Computed values

Ge8IrPd21Te6 in Cm, #8 | r²SCAN | E_form: -0.4 eV/atom
As7Cu3NaO32SSr8 in P1, #1 | r²SCAN+U | B_0: 56 GPa
Ca36N12SnTe17 in C2, #5 | r²SCAN | V/N: 25 A^3/atom
AlTi4Ge2AsO16 in Pmma, (001) surface, against: TiO2 | band alignment (HSE06, as a correction to r²SCAN+rVV10) | conduction-band discontinuity ΔE_c with respect to rutile TiO2 (HSE06): -1.03 eV | HSE06 hole injection barrier from rutile TiO2: 0.43 eV | HSE06 barrier height min(Φ_e, Φ_h) from TiO2 (rutile): -1.03 eV
Ag12Br15Cu4Sb(010) surface in Fmm2, #42 | r²SCAN (remark: perhaps lowered by a distortion) | specific surface energy: 0.0 J m-2
Pb3P4O13 in P1 | r²SCAN | modulus of rigidity: 25 GPa | elastic modulus: 66 GPa
Ba4Bi4HfK4O24Sn3 in Fmmm, #69 | r²SCAN | net magnetization: 0.0 Bohr magnetons per atom
Fe4Ga2B in I4/mcm | r²SCAN | largest atom-resolved magnetic moment: 2.51 μB | spontaneous magnetization: 1.37 T | magnitude of the spin polarization at the Fermi level: 31 % | ferromagnetic stabilization energy relative to the lowest competing magnetic order: 15 meV per magnetic atom
double perovskite CdO6Sr2Te | r²SCAN+rVV10 | modulus of rigidity: 54 GPa | elastic modulus: 143 GPa
Ni4PbTa(100) surface in F-43m, #216 | r²SCAN | r2SCAN molecular adsorption energy of H2S: -0.73 eV
Ag2HfIn2S8Ti in P2221, #17 | r²SCAN+rVV10 | V/N: 22 A^3/atom
Ag2WS4 in I-42m | HSE06 | net magnetization: 0.0 Bohr magnetons per atom
cubic Laves phase Fe2Zr | PBEsol | B_0: 175 GPa [experiment: bulk modulus = 129 GPa (polycrystal, sound velocities)]
α-tin monoxide, H_i | r²SCAN+rVV10, against HSE06's band edges | formation energy of H_i⁺ at the VBM: 1.74 eV
face-centered cubic actinium(111) surface | r²SCAN | specific surface energy: 0.6 J m-2
Ca4O20Tc5 in I41/a, #88 | r²SCAN (remark: the magnetic order is undecided) | net magnetization: 0.0 Bohr magnetons per atom
CuK2Te4V in Fddd, #70 | r²SCAN+rVV10 | E_form: -0.7 eV/atom
HfO25V9 in P-1, #2 | r²SCAN+U | B_0: 37 GPa
Ni2Cu2Zn3Ge in Pn-3m, (110) surface | r²SCAN | r2SCAN molecular adsorption energy of H2: -0.20 eV
HgMo2Te4 in P-3m1, #164 | G0W0 from r²SCAN (with r²SCAN's spin-orbit coupling added) | calculated minimum direct band gap (G0W0+SOC): 1.16 eV | calculated minimum direct gap minus fundamental gap from G0W0 with spin-orbit coupling: 0.14 eV
Bi2Br3Cl3S3Se5W4 in P3, #143 | r²SCAN | V/N: 26 A^3/atom
Cu3KSi5Sr3 in P3m1, #156 | r²SCAN+rVV10 (remark: the magnetic order is undecided) | net magnetization: 0.1 Bohr magnetons per atom
AlLiS4Zn2 in Pmn21, #31, P_S | the study of a defect (r²SCAN, along one configuration coordinate) | width of the acceptor-related luminescence band at room temperature: 0.45 eV | HR factor of the defect: 17.2
CsK2Sc9Te12 in P-3m1 | r²SCAN+rVV10 | mass per unit volume: 5.08 g/cc | energy relative to competing phases: -1 meV atom⁻¹ | cohesive energy: 4.37 eV/atom | density of states at the Fermi energy: 0.35 per eV per atom